Fe2BaSe3 [Pnma, orthorhombic] / HSEsol / spin moment of Fe 3.36 μB [measured: ordered moment 2.8 μB (orthorhombic Pnma, powder, for Fe, neutron scattering)]
FeGeO6H6 [P1, triclinic] / r²SCAN / spin moment of Fe 3.48 μB
NdFeO3 [Pnma] / BEEF-vdW (remark: 4f moments left out) / spin moment of Fe 3.64 μB [measured: ordered moment 4.57 μB (orthorhombic perovskite, powder, for Fe, neutron diffraction)]
CdFe2O4 spinel ferrite / RPBE / spin moment of Fe 3.71 μB
orthorhombic iron disilicide / optB88-vdW / spin moment of Fe 0.00 μB
C14 Fe2Nb / r²SCAN / spin moment of Fe 2.61 μB
terbium iron garnet (Tb3Fe5O12) / vdW-DF-cx (remark: 4f moments left out) / spin moment of Fe 3.49 μB
lawrencite (FeCl2) [R-3m] / B3LYP / spin moment of Fe 3.58 μB [measured: ordered moment 4.4 μB (hexagonal, for Fe, neutron diffraction)]